DFT results

Task: estimate the LAK result for tetragonal SnGe2SiTe8 in #81.
Answer: calculated band gap 0.4 eV

Q: What does PBEsol give for monoclinic Cu3InRh2O6 in #12?
A: The mean distance from Rh to its 6 nearest neighbours is 2.046 Å and the mean distance from In to its 6 nearest neighbours is 2.165 Å.

Task: estimate the HSE06 result for hexagonal Zr6NiGa2 in #189 (remark: doubtful: the k-mesh, or the interpolation on it, may be too coarse).
Answer: density of states within about 0.2 eV of the Fermi level 0.895 states/eV per atom

Task: estimate the PBEsol result for cubic Ti4Pt4Sn3Si in #215 (remark: doubtful).
Answer: static dielectric constant 25

Task: estimate the PET-MAD-S 1.6 (machine-learned potential) result for trigonal HgBe2SSe2 in #156.
Answer: shear modulus (Hill average) 34.39 GPa, Young's modulus (Hill average) 87.33 GPa, elastic constant C11 97.75 GPa, elastic constant C12 35.10 GPa, elastic constant C13 38.43 GPa and elastic constant C33 166.1 GPa

Q: What does PBEsol give for trigonal CaSn2 in #164?
A: The bulk modulus is 40 GPa.

Q: What does r2SCAN give for orthorhombic WNi2 in #71 ((001) plane strained biaxially by -1%)?
A: The lowest optical phonon at the zone centre (negative if imaginary) is 146.7 cm⁻¹.

Task: estimate the r2SCAN result for In3AlBi4 in P-43m (remark: without LO-TO splitting).
Answer: highest zone-center phonon 259 cm-1

Task: estimate the r2SCAN result for K3RbSnGeAs4 in P1.
Answer: formation energy -0.5 eV/atom

Q: What does PET-MAD-S 1.6 (machine-learned potential) give for orthorhombic ordered AlP0.2Sb0.8 in #44?
A: The elastic Debye temperature is 306.9 K.

Task: estimate the LDA result for trigonal ZnSnSe in #156.
Answer: lowest optical phonon at the zone centre (negative if imaginary) 57.82 cm⁻¹

Q: What does LDA give for rhombohedral KAg2AsCl6 in #148 (remark: doubtful)?
A: The hole mass (harmonic mean over directions) is 2.811 m_e.

Task: estimate the revTPSS result for tetragonal Ca2Ir2GaSi in #99.
Answer: volume 20 Å³/atom

In the lab, TaP (I41md) shows a highest zone-centre phonon of 411 cm⁻¹ (single crystal, Raman at room temperature).
Q: What does vdW-DF2 give for tetragonal tantalum phosphide in #109 (remark: without LO-TO splitting)?
A: The highest zone-center phonon is 381 cm-1.

Task: estimate the optB88-vdW result for rhombohedral GaAlAsSb in #160 (remark: doubtful: it includes the strain energy of another functional's geometry).
Answer: formation energy -0.3 eV/atom

As measured, unstrained HfSiO4 (I41/amd) has a highest zone-centre phonon of 1018 cm⁻¹ (Raman spectroscopy).
Q: What does HSE06 give for zircon-type hafnium orthosilicate ((110) plane strained biaxially by +2%) (remark: without LO-TO splitting)?
A: The highest zone-center phonon is 999 cm-1.